We ran TASK on FeInB<sub>2</sub>O<sub>6</sub> in R-3 (remark: not the ground state) and found that its largest single-site spin moment (m<sub>max</sub>) is 4.319 Bohr magnetons.

When OsMn<sub>2</sub>C<sub>6</sub>As<sub>6</sub> in P-31m is calculated with HISS, the largest single-site spin moment (m<sub>max</sub>) is 4.610 Bohr magnetons.

We ran r2SCAN+SOC on CsOsF6 in R-3m and found that its largest single-site spin moment (m<sub>max</sub>) is 2.212 Bohr magnetons and its highest atom-resolved orbital moment m<sub>L</sub> in absolute value is 0.100 Bohr magnetons.

We ran LDA+U on ZnVCaF<sub>6</sub> in P312 (+2.4% biaxial strain parallel to (0001)) and found that its largest single-site spin moment (m<sub>max</sub>) is 2.637 Bohr magnetons.

We ran PBEsol+U on MnFr<sub>2</sub>I<sub>6</sub> in Fm-3m and found that its largest single-site spin moment (m<sub>max</sub>) is 4.122 Bohr magnetons.

When MnCaSi<sub>2</sub>O<sub>6</sub> in R-3 (uniaxially strained by -3% along [11-20]) is calculated with LDA, the largest single-site spin moment (m<sub>max</sub>) is 4.550 Bohr magnetons.

We ran PBEsol+SOC on CaFeOSe in P21 and found that its largest single-site spin moment (m<sub>max</sub>) is 3.140 Bohr magnetons and its highest atom-resolved orbital moment m<sub>L</sub> in absolute value is 0.102 Bohr magnetons. In experiments on CaFeOSe (Cmc21), the ordered moment is 3.52 μB (for Fe, 5 K, powder neutron diffraction).

We ran HSE on Hg2MnZnS2Se2 in P1 and found that its largest single-site spin moment (m<sub>max</sub>) is 4.459 Bohr magnetons.

When MnSe in Cmc21 is calculated with HSE, the largest single-site spin moment (m<sub>max</sub>) is 4.397 Bohr magnetons.

We ran mBJ on RuSrTeO<sub>6</sub> in P312 (uniaxial ε_[0001] = -2.4%, ε<sub>⊥</sub> = 0) and found that its largest single-site spin moment (m<sub>max</sub>) is 1.547 Bohr magnetons.

We ran r²SCAN on Tl<sub>2</sub>VF<sub>4</sub> in I4/mmm (+1.6% biaxial strain parallel to (001)) and found that its largest single-site spin moment (m<sub>max</sub>) is 2.380 Bohr magnetons, its E<sub>strain</sub> is 2.584 meV atom⁻¹ and its mean in-plane stress (negative in compression) is 1.581 GPa.

We ran r2SCAN+rVV10 on CuGeF<sub>6</sub> in P-1 and found that its largest single-site spin moment (m<sub>max</sub>) is 0.823 Bohr magnetons.

We ran EV93 on FeLaSr<sub>2</sub>O<sub>6</sub> in Fm-3m (at the lattice parameters of Ba<sub>2</sub>LaFeO<sub>6</sub>) and found that its largest single-site spin moment (m<sub>max</sub>) is 2.523 Bohr magnetons.

We ran WC on A15 V3Ga in Pm-3n (on the lattice of V3Al) (remark: doubtful) and found that its largest single-site spin moment (m<sub>max</sub>) is 0.000 Bohr magnetons.

When rhombohedral lanthanum orthoferrite is calculated with HSE12s, the largest single-site spin moment (m<sub>max</sub>) is 4.297 Bohr magnetons. When LaFeO3 (orthorhombic perovskite, Pnma) is measured, the ordered moment is 4.6 μB (for Fe).

When IrCs<sub>4</sub>O<sub>4</sub> in C2/m is calculated with r²SCAN, the largest single-site spin moment (m<sub>max</sub>) is 1.356 Bohr magnetons.